First-principles data

[PET-MAD-S 1.6 (machine-learned potential)] In5As2Sb3 [R3m]: mean atomic volume = 32.3 Å3/atom
[r²SCAN+rVV10] HgSnSeTe [P63mc]: mean atomic volume = 33.1 Å3/atom
[rVV10] C10H10F2CdN6O2 [P-1]: mean atomic volume = 9.6 Å3/atom
[HSE06] CaSrNI [R3m]: mean atomic volume = 24.9 Å3/atom
[PBEsol] CaWO4 [R-3m]: mean atomic volume = 11.1 Å3/atom [observed: CaWO4 (I41/a): volume 13.02 Å³/atom (298 K, diffraction)]
[r²SCAN+D3(BJ)] GeCl3F3Si [C2/m]: mean atomic volume = 23.1 Å3/atom
[MACE-MPA-0 (machine-learned potential)] TiHfO4 [Pm]: mean atomic volume = 10.5 Å3/atom
[BEEF-vdW] GaAlSr6O2 [P4/mmm], P4/mmm ordering, 67% unlike pairs: mean atomic volume = 28.0 Å3/atom
[PET-OMat-S (machine-learned potential)] Co6ZrGe4Si2 [P-6m2]: mean atomic volume = 12.8 Å3/atom
[MACE-MPA-0 (machine-learned potential)] YBa4SbO8 [Cmmm]: mean atomic volume = 17.7 Å3/atom
[optB88-vdW] Ga3ZnAu2 [Pn-3m]: mean atomic volume = 19.8 Å3/atom
[LDA] Ga2Al4Sb5P [P3m1]: mean atomic volume = 26.7 Å3/atom
[r²SCAN+rVV10] HgSnS [Cmcm], at 1 GPa: mean atomic volume = 25.5 Å3/atom
[TM] Sn2InAg8 [C2/m]: mean atomic volume = 18.3 Å3/atom
[PBEsol] FeTiAs [P-62m]: mean atomic volume = 13.1 Å3/atom
[r²SCAN+rVV10] Ag2CoI4 [P-42m], spins parallel: mean atomic volume = 36.1 Å3/atom